Calculated properties

AlGa$_2$N$_3$ (I$\bar{4}$m2) by DFT (LDA) => m$_h$* (harmonic average over directions) 0.491 mₑ
zinc-blende indium phosphide, under uniaxial strain of -1.5% in the [001] direction by revPBE => V/N 27.0 A^3/atom; vs expt.: unstrained InP (F-43m): volume 25.03 Å³/atom (diffraction)
HfTiCN (P4/mmm) by DFT-r2SCAN => V/N 11.0 A^3/atom
PbTiO$_3$ (lead titanate) (P4mm) by DFT-PBEsol => θ$_D$ from the mean sound velocity 347.5 K; vs expt.: Debye temperature 337 K (polycrystal, calorimetric, specific heat)
rock-salt HfN (Fm-3m) by DFT (LDA) => V/N 11.1 A^3/atom; vs expt.: volume 11.53 Å³/atom (diffraction)
L21 InNi$_2$Zr by DFT-PBEsol => DOS within ~0.2 eV of E$_F$ 0.800 states/eV per atom, average v$_F$ 3.301 10⁵ m/s, Voigt–Reuss–Hill shear modulus 60.58 GPa, aggregate Young's modulus Y (VRH) 161.0 GPa, elastic tensor component C$_{11}$ 212.7 GPa, elastic tensor component C$_{12}$ 129.1 GPa
antifluorite rubidium selenide (Fm$\bar{3}$m), under 1 GPa pressure by DFT-PBEsol => calculated electronic band gap 1.91 eV
HgMgS$_2$ (P$\bar{4}$m2), under uniaxial strain of -2% in the [001] direction by DFT-PBEsol => m$_h$* (harmonic average over directions) 0.338 mₑ, Voigt–Reuss–Hill shear modulus 16.27 GPa, aggregate Young's modulus Y (VRH) 44.68 GPa, elastic tensor component C$_{11}$ 91.27 GPa, elastic tensor component C$_{12}$ 40.71 GPa
rock-salt magnesium sulfide, -1% (001) biaxial strain by DFT-PBEsol => volumetric mass density 2.736 g/cc, average nearest-neighbor distance 2.563 Å, shortest center-to-vertex distance in the Mg coordination polyhedron 2.563 Å, longest Mg bond length in the first coordination shell 2.603 Å, strain along the (001) plane normal 0.548 %; vs expt.: unstrained MgS (NaCl type, Fm-3m): density 2.66 g/cm³
MoTiN2 (P-6m2) by MACE-MPA-0 (machine-learned potential) => Voigt–Reuss–Hill shear modulus 132.6 GPa, aggregate Young's modulus Y (VRH) 341.1 GPa, elastic tensor component C$_{11}$ 533.6 GPa, elastic tensor component C$_{12}$ 192.4 GPa, elastic tensor component C$_{13}$ 160.3 GPa, elastic tensor component C$_{33}$ 358.5 GPa
epsilon-titanium hydride by DFT (LDA) => bulk resistivity × MFP, basal plane 14.60 10⁻¹⁶ Ω m², c-axis resistivity–mean free path product 13.16 10⁻¹⁶ Ω m²
GaBP$_2$ (P$\bar{4}$m2), under 4.5 GPa pressure by PBEsol0 => calculated electronic band gap 1.55 eV
2H-tin disulfide, +0.75% (0001) biaxial strain by MACE-MPA-0+D3(BJ) (machine-learned potential) => V/N 22.4 A^3/atom
rock-salt sodium chloride (Fm$\bar{3}$m), under 4 GPa pressure by DFT-PBEsol => Poisson's ratio (Voigt–Reuss–Hill average) 0.300, longitudinal acoustic velocity (polycrystalline average) 5.358 km s⁻¹, isotropic aggregate V$_S$ 2.866 km s⁻¹, θ$_D$ from the mean sound velocity 354.0 K; vs expt.: NaCl (Fm-3m) at ambient pressure: Poisson's ratio 0.25 (298 K), transverse speed of sound 2.7 km/s (298 K), Debye temperature 320 K (from elastic constants); NaCl (rock salt, Fm-3m) at ambient pressure: longitudinal speed of sound 4.528 km/s (297 K, Hill average from single-crystal constants, resonance)
AlCu$_2$Ru (F$\bar{4}$3m) by DFT-PBEsol => volumetric mass density 8.506 g/cc, average nearest-neighbor distance 2.529 Å, a 5.841 Å, ⟨d$_{NN}$⟩ (Ru site, 8-fold coordination) 2.529 Å
Al$_2$InPAs$_2$ (P3m1), at the lattice parameters of GaAl$_2$PAs$_2$ by HSE06@PBE => calculated electronic band gap 1.36 eV
Li2AgAl (F-43m) by DFT-PBEsol (remark: without LO-TO splitting) => ω$_{max}$(Γ) 407 cm^-1
AgInSe$_2$ (silver indium selenide) (R$\bar{3}$m), at the lattice parameters of NaInSe$_2$ by DFT-PBEsol => DOS within ~0.2 eV of E$_F$ 0.318 states/eV per atom, average v$_F$ 4.077 10⁵ m/s
hcp cadmium by DFT-PBEsol => V/N 20.9 A^3/atom; vs expt.: volume 21.59 Å³/atom (diffraction)
zinc-blende cadmium telluride by WC => V/N 33.9 A^3/atom; vs expt.: volume 34.01 Å³/atom (diffraction)
rhombohedral sodium azide by LDA+SOC => calculated direct band gap 4.328 eV
zinc-blende boron arsenide, +1.6% (111) biaxial strain, out-of-plane dimension fixed by optB88-vdW => electron effective mass 0.31 mₑ
Ga$_2$V (P6/mmm) by PW91 => DOS within ~0.2 eV of E$_F$ 0.705 states/eV per atom, average v$_F$ 2.772 10⁵ m/s
SrGaSiH (P3m1) by DFT-PBEsol (remark: doubtful: the gap is so narrow that the bands may be inverted) => electron effective mass 0.29 mₑ
TaWN (P3m1) by DFT-r2SCAN => V/N 12.8 A^3/atom
Mo$_2$Ta (I4/mmm) by MACE-MPA-0 (machine-learned potential) => V/N 16.4 A^3/atom
L11 PtCu (R-3m), at 5 GPa by DFT-r2SCAN (remark: doubtful) => DOS within ~0.2 eV of E$_F$ 0.383 states/eV per atom, c-axis Drude plasma frequency 5.128 eV
scheelite-type BaMoO4 (I41/a), at 6 GPa by DFT-PBEsol => bulk modulus 89 GPa; vs expt.: BaMoO4 (scheelite, I41/a): bulk modulus 56 GPa (high-pressure synchrotron powder X-ray diffraction)
TaC (tantalum carbide) (P$\bar{6}$2m) by MACE-MPA-0 (machine-learned potential) => formation energy -0.14 eV/atom; vs expt.: TaC (Fm-3m): formation enthalpy -34.6 kcal/mol (298 K)
ceria (CeO$_2$), +0.75% (001) biaxial strain by DFT-PBEsol => V/N 13.2 A^3/atom; vs expt.: unstrained CeO2 (Fm-3m): volume 13.18 Å³/atom (298 K, diffraction)
ZrTaC2 (P4/mmm) by DFT (LDA) => formation energy -0.84 eV/atom
2H-silicon carbide (P6$_3$mc), under uniaxial strain of +2.4% in the [0001] direction by Vashishta (force field) => V/N 10.3 A^3/atom; vs expt.: unstrained SiC (P63mc): volume 10.34 Å³/atom (diffraction)